Computed values

crystal, symmetry, case, theory, remark, result, expt.
BaGe2HgO6, "C2/c, monoclinic", -, r2SCAN meta-GGA, -, calculated bandgap energy 1.95 eV, -
AuCrSnTe5, Pm, -, r²SCAN+rVV10, -, mean atomic volume 28.7 Å³ per atom, -
Fe5GaNiRh3, "Amm2, orthorhombic", -, r2SCAN meta-GGA, -, B0 196 GPa, -
Cd2SeTe, "Pmc2_1, orthorhombic", -, r²SCAN+rVV10, -, magnetic moment per atom 0.00 μ_B/atom, -
Ba3GaN4Ti, "P2_1/c, monoclinic", -, r2SCAN meta-GGA, -, mean atomic volume 20.1 Å³ per atom, -
B3Ta4, "Cm, monoclinic", -, r2SCAN meta-GGA, -, heat of formation -0.72 eV per atom, -
TiPdSb, F-43m, -, r²SCAN+rVV10, -, mean atomic volume 19.9 Å³ per atom, -
Ag2AsCuS4, "I-42m, tetragonal", -, AFQMC on cohesion (with the RPA's size correction), -, auxiliary-field QMC cohesive energy E_coh 3.22 eV per atom; fraction of the cohesive energy due to electron correlation 59 %, -
B3Fe, "P2_1/m, monoclinic", -, r2SCAN meta-GGA, -, heat of formation -0.10 eV per atom, -
Ba2LuO5, "P2, monoclinic", -, r2SCAN meta-GGA, -, ρ 6.40 g/cm³; formation energy with respect to competing phases 78 meV per atom; cohesive energy (E_coh) 5.49 eV per atom, -
NiCrO3, R-3, (10-17) surface, r2SCAN meta-GGA, -, specific surface energy 1.21 J/m2, -
BiMgNi2, "R3m, rhombohedral", -, r²SCAN+rVV10, -, heat of formation 0.02 eV per atom, -
LaMgN3Ni, "P2_1/m, monoclinic", -, r2SCAN meta-GGA, -, mean atomic volume 17.5 Å³ per atom, -
YAl2N3, Cmc21, -, AFQMC on the volume (with the RPA's size correction), -, AFQMC bulk modulus 166 GPa; AFQMC equilibrium volume 12.49 Å³ per atom; AFQMC volume correction 0.6 %, -
Mn4TiZr, "F-43m, cubic", -, DFT (PBEsol), -, magnetic moment per atom 0.40 μ_B/atom, -
AsCsMn4S3, "Cmcm, orthorhombic", -, HSE06 hybrid DFT, -, heat of formation -1.05 eV per atom, -
Zr5GaBi2, I4/mcm, -, r²SCAN+rVV10, -, magnetic moment per atom 0.00 μ_B/atom, -
Ca2H6Ni, "I4/mmm, tetragonal", -, r2SCAN meta-GGA, -, heat of formation -0.55 eV per atom, -
TiSi, I41/amd, -, r2SCAN meta-GGA, -, ρ 4.26 g/cm³; formation energy with respect to competing phases 14 meV per atom; cohesive energy (E_coh) 5.46 eV per atom; DOS(EF) 0.37 per eV per atom, "TiSi (orthorhombic, Pnma): density = 4.34 g/cm³ (printed as specific gravity)"
Mn3Si (trimanganese silicide), "Pm-3n, cubic", -, DFT (PBEsol), -, mean atomic volume 10.7 Å³ per atom, Mn3Si (Fm-3m): volume = 11.67 Å³/atom (diffraction)
Cu5NbO4, "P-1, triclinic", -, r2SCAN meta-GGA, -, ρ 6.16 g/cm³; formation energy with respect to competing phases 47 meV per atom; cohesive energy (E_coh) 4.92 eV per atom; DOS(EF) 0.06 per eV per atom, -
LaMn2N3Ni, "P4/nmm, tetragonal", -, r2SCAN meta-GGA, -, calculated bandgap energy 0.00 eV, -
Tm4LuOsTe4, Cm, -, r²SCAN+rVV10, 4f moments left out; the magnetic order is undecided, largest site-resolved magnetic moment 0.05 μB; μ_0M_s 0.04 T; abs((N_↑ − N_↓)/(N_↑ + N_↓)) at EF 25 %, -
Ba4SSb2, "I-42d, tetragonal", -, DD-RSH-CAM with spin-orbit coupling, -, calculated bandgap energy 1.41 eV, -